Crystal & Space group & Case & experiment & Functional & Remark & Result \\
\hline
Ge₆SSe₂Te₃ & #12 & - & - & PET-OMat-S (machine-learned potential) & - & formation energy -0.12 eV per atom \\
NbCo₂Sb & #225 & - & - & SCAN & - & formation energy 0.00 eV per atom \\
Mg₄Sn₃GeN₈ & #1 & - & - & TPSS & - & mean electron effective mass 0.17 electron masses \\
Ba₄CuAuSi₆ & #42 & - & - & SevenNet-0 (machine-learned potential) & - & lowest optical phonon at the zone centre (negative if imaginary) 41.03 cm⁻¹ \\
Sr₄TiRuO₈ & #65 & - & - & MACE-MPA-0 (machine-learned potential) & - & formation energy -2.71 eV per atom \\
BaCaAsH & #186 & same cell size and shape as BaCaPH & - & r2SCAN & - & bulk modulus 40 GPa \\
B₅P₃As₂ & #5 & - & - & r2SCAN & - & formation energy -0.33 eV per atom \\
Cu₃Bi & #139 & - & - & WC & - & density of states within about 0.2 eV of the Fermi level 0.335 states/eV per atom; mean Fermi velocity 8.715 10⁵ m/s \\
CV2 & P-3m1 & - & - & GFN1-xTB (tight binding) & - & shear modulus (Hill average) 64.26 GPa; Young's modulus (Hill average) 165.4 GPa; elastic constant C11 239.4 GPa; elastic constant C12 82.52 GPa; elastic constant C13 75.80 GPa; elastic constant C33 221.8 GPa \\
Hg₂PoTe & #123 & +3% [110] uniaxial strain & - & HSE12 & doubtful & energy relative to the unstrained cell 6.036 meV/atom \\
Mn₂IrCo₂AuAl₂ & #74 & - & - & PBEsol & - & net magnetic moment 1.16 μB per atom \\
mercurous iodide & #139 & at 2 gigapascals & HgI (I4/mmm): band gap 2.37 eV (at 300 K, by optical absorption, on a single crystal) & evGW@r2SCAN & - & theoretical band gap 2.37 eV \\
C₃H₄I₂O₂ & #14 & at 0.5 gigapascals & - & LDA & - & hole mass (harmonic mean over directions) 2.312 m_e \\
Pb₂ZnF₆ & #139 & - & - & HSE06+BSE & - & median energy of the optical transitions 8.128 eV \\
La₃AlO₆ & #148 & at 9 gigapascals & - & PBEsol & - & hole mass (harmonic mean over directions) 1.289 m_e \\
MoSn₃S₆Se₂ & #6 & - & - & LDA & doubtful: the average over energy may be far from the value at the Fermi level itself, and can even change the other way & density of states within about 0.4 eV of the Fermi level 0.267 states/eV per atom \\
Gd₃S₂F₄ & #139 & +3% [001] uniaxial strain & - & r2SCAN & - & spin polarisation near the Fermi level -91.19 %; largest spin moment on one atom 6.691 μB \\
Ga₇As₆Sb & #160 & - & - & vdW-DF-cx & doubtful: it includes the strain energy of another functional's geometry & formation energy -0.28 eV per atom \\
CoAgSb6 & R-3 & - & - & HSE06 & - & formation energy 0.15 eV per atom \\
Ta2MoSi2C5 & P3m1 & P3m1 order with 36% unlike pairs & - & PET-OMAD-S (machine-learned potential) & - & bulk modulus 211 GPa \\
Au₂PBi & #122 & - & - & LDA & doubtful: it includes the strain energy of another functional's geometry & formation energy 0.09 eV per atom \\
TaMnNi₂ & #123 & - & - & PET-OMat-S (machine-learned potential) & without LO-TO splitting & highest zone-center phonon frequency 257 cm⁻¹ \\
Co₂AgS₄ & #227 & - & - & PET-OMAD-S (machine-learned potential) & - & volume 15.8 Å³ per atom \\
Mg3HgZnS5 & R3m & - & - & r2SCAN & - & formation energy -1.21 eV per atom \\